First-principles data

| Compound | Space group | System | Theory | Remark | Result | expt. |
|---|---|---|---|---|---|---|
| CdTeMoO6 | - | freestanding sheet | HSE06@PBE | - | calculated band gap 4.65 eV | - |
| In3Ag2Au3Pd4 | No. 164 | at 3 GPa | vdW-DF-cx | - | D(E) averaged from about 0.4 eV below to about 0.4 eV above EF 0.329 states/eV per atom | - |
| Sr2ZrSnO6 | I4/m | at 6 GPa | PET-OMat-S (machine-learned potential) | - | volume per atom 13.4 A^3/atom | - |
| Al2Sc3N5 | No. 12 | +1.5% uniaxial strain along [100], other dimensions held | DFT (PBEsol) | - | mean nearest-neighbor separation 2.121 Å; d_min(Al–first shell) 2.086 Å; d_max from Al to its first coordination shell 2.233 Å | - |
| Sb4Se3Te3 | No. 2 | - | PBE+D3(BJ) | doubtful: it relaxed to a cell whose proportions differ from the given one's by over 8% | bulk modulus B0 39 GPa | - |
| ZnBeO2 | No. 31 | -3% biaxial strain in the (001) plane | PBEsol+D3 | - | calculated minimum direct energy gap 2.207 eV | - |
| InCa | No. 221 | - | r2SCAN meta-GGA | - | mean Fermi velocity ⟨vF⟩ 9.534 10⁵ m/s; Hill shear modulus 24.18 GPa; Hill-averaged Young's modulus 59.95 GPa; single-crystal elastic constant C11 53.58 GPa; single-crystal elastic constant C12 30.77 GPa; single-crystal elastic constant C44 39.78 GPa | - |
| Ni2CoFe | No. 166 | -0.5% biaxial strain in the (0001) plane | DFT (PBEsol) | - | magnetic moment 1.37 μ_B/atom | - |
| MoS2 | - | freestanding sheet | HSE06 hybrid DFT | - | EA 4.19 eV | - |
| InGa4P4As | No. 160 | - | DFT-LDA | - | calculated minimum direct energy gap 0.850 eV | - |
| Hf3CrC2N2 | P4mm | +1% biaxial strain in the (001) plane, other dimensions held | PET-OMat-S (machine-learned potential) | - | strain energy 3.983 meV/atom; average of the two in-plane principal stresses (tension taken as positive) 5.336 GPa | - |
| C14 Laves phase Fe2Ti | No. 194 | -1.6% biaxial strain in the (0001) plane | r2SCAN meta-GGA | doubtful | D(E) averaged from about 0.4 eV below to about 0.4 eV above EF 0.755 states/eV per atom; spin polarization P close to the Fermi level -9.25 %; maximum spin magnetic moment on a single atom 1.975 μ_B | Fe2Ti (P63/mmc): ordered moment = 1.4 μB (for Fe, the largest, on the 6h site, at 4 K) |
| Mg2GeHfO6 | Cc | - | DFT-LDA | doubtful | hole effective mass mh* harmonically averaged over directions 8.653 m_0 | - |
| ZnMgO2 | No. 156 | - | PBEsol+U | - | calculated minimum direct energy gap 2.279 eV | ZnMgO2 (alloy, P63mc): band gap = 4.5 eV (film) |
| CuAgO | No. 63 | +3% biaxial strain in the (100) plane | DFT (PBEsol) | - | cell parameter a 4.517 Å; lattice parameter b 6.042 Å; c lattice constant 6.027 Å; D_calc 7.568 g/cm^3; mean nearest-neighbor separation 1.989 Å; d_min(O–first shell) 1.828 Å | - |
| HfBa2O4 | No. 139 | - | DFT (PBEsol) | - | calculated band gap 3.37 eV | - |
| GeSi5N8 | Pm | - | DFT (PBE) | - | calculated minimum direct energy gap 4.075 eV | - |
| TiMg4SiO8 | No. 156 | - | rigid-ion Morse (force field) | - | min. optical phonon freq. at Γ (imag. as negative) 69.69 cm-1 | - |
| Al2GaInN4 | No. 156 | - | PET-OMat-S+D3(BJ) (machine-learned potential) | - | volume per atom 11.9 A^3/atom | - |
| Li2NbOsO6 | R3 | -0.8% biaxial strain in the (0001) plane | DFT (PBEsol) | - | D(E) averaged from about 0.2 eV below to about 0.2 eV above EF 0.546 states/eV per atom; spin polarization P close to the Fermi level 25.46 %; maximum spin magnetic moment on a single atom 0.589 μ_B | - |
| Ga5InAs6 | No. 8 | - | HSE03 | - | calculated band gap 0.56 eV | - |
| NbSe2 | - | freestanding sheet, +1.5% biaxial strain in its plane | r2SCAN meta-GGA | - | WF 5.75 eV | - |
| GaInS2 | No. 160 | -2% biaxial strain in the (0001) plane | MACE-MPA-0+D3(BJ) (machine-learned potential) | - | strain energy 7.311 meV/atom; average of the two in-plane principal stresses (tension taken as positive) -2.586 GPa | - |
| wurtzite CdTe | - | - | Stillinger-Weber (force field) | - | volume per atom 34.0 A^3/atom | CdTe (F-43m): volume = 34.01 Å³/atom (diffraction) |
| Al2SeS | No. 187 | - | PBE+D3(BJ) | without LO-TO splitting | ω_max(Γ) 484 cm-1 | - |
| Ti5NbN6 | P-3m1 | +1.5% uniaxial strain along [1-100] | DFT (PBEsol) | - | volume per atom 9.6 A^3/atom | - |
| AlB2N2P | No. 187 | at 2 GPa | PBE+D3(BJ) | - | volume per atom 12.1 A^3/atom | - |
| BiInAu4 | No. 187 | - | WC | - | D(E) averaged from about 0.2 eV below to about 0.2 eV above EF 0.388 states/eV per atom | - |
| NaAlTe2 | I4/mcm | +1.5% uniaxial strain along [100] | DFT (PBE) | - | volume per atom 30.0 A^3/atom | - |
| MnCdSe2 | No. 6 | +3% biaxial strain in the (100) plane | DFT-LDA | - | maximum spin magnetic moment on a single atom 4.531 μ_B; strain energy 12.30 meV/atom; average of the two in-plane principal stresses (tension taken as positive) 2.612 GPa | - |
| CuNiZr | No. 189 | +0.75% uniaxial strain along [1-100] | DFT (PBE) | - | average lateral strain -0.305 % | - |
| Mg3HgS2Te2 | No. 156 | - | PET-OMat-S (machine-learned potential) | - | formation energy from the elements -0.86 eV/atom | - |